Simulation summary

When famatinite-type InGa3P4 in No. 121 is calculated with HSE06@PBE, the calculated electronic band gap is 2.20 eV.
In experiments on CeO2 (fluorite, Fm-3m) at ambient pressure, the smallest direct gap is 3.37 eV (powder, diffuse reflectance). We ran PBE0 on ceria (CeO2) in Fm-3m (at 2.5 GPa) and found that its calculated Eg (direct) is 4.563 eV.
We ran r2SCAN+D3(BJ) on defect chalcopyrite HgGa2Se4 in I-4 and found that its hole eff. mass (directional harmonic avg.) is 0.291 m_0.
We ran RPBE on TiMoN in P3m1 and found that its product of resistivity and electron mean free path in the ab plane is 11.76 10⁻¹⁶ Ω m² and its product of resistivity and electron mean free path along the c direction is 10.74 10⁻¹⁶ Ω m².